Calculated properties

Calculations on MgCu2GeSe4 (space group I-42m) with DFT (PBEsol) yield an atomic volume of 22.3 Å³ per atom. Calculations on Y4GeBiTe2 (space group P2/m) with r2SCAN meta-GGA yield an atomic volume of 29.2 Å³ per atom. Calculations on RuRh8 (space group I4/mmm, #139) with DFT (PBEsol) yield an atomic volume of 13.5 Å³ per atom. Calculations on Ca2PdAu (space group Cmmm) with DFT-LDA yield an atomic volume of 21.0 Å³ per atom. With DFT-LDA, we obtain for MoOI3Cl (space group Cm) an atomic volume of 25.5 Å³ per atom. Calculations on Na3LiCu2As2 (space group Pm) with DFT (PBEsol) yield an atomic volume of 19.5 Å³ per atom. With rVV10, we obtain for Sn2S3Se (space group P-1, #2) an atomic volume of 25.0 Å³ per atom. Calculations on Mo2Si3C5 (space group Imm2, #44) with r2SCAN meta-GGA yield an atomic volume of 11.5 Å³ per atom. With r2SCAN+D3(BJ)-ATM, we obtain for Sn3P4 (space group R-3m, #166) an atomic volume of 23.9 Å³ per atom. Calculations on Sr2SiGeH12 (space group R-3m) with r2SCAN meta-GGA yield an atomic volume of 10.0 Å³ per atom. Calculations on Al5AsSe4 (space group Immm) with PET-OMAD-S (machine-learned potential) yield an atomic volume of 19.1 Å³ per atom. Calculations on Ru3Co5 (space group Pmm2, #25) with r2SCAN meta-GGA yield an atomic volume of 11.9 Å³ per atom. Calculations on Cu8Al3 (space group C2/m, #12) with DFT (PBEsol) yield an atomic volume of 12.0 Å³ per atom. With r2SCAN meta-GGA, we obtain for dimagnesium tricarbide (space group Pnnm, #58) an atomic volume of 12.5 Å³ per atom. Calculations on Bi5SbS2Te7 (space group Cm, #8) with rVV10 yield an atomic volume of 33.9 Å³ per atom. With PET-OMat-S (machine-learned potential), we obtain for hafnium mononitride (space group P-62m, #189) an atomic volume of 12.8 Å³ per atom. In the lab, HfN (Fm-3m) shows a volume of 11.53 Å³/atom (diffraction).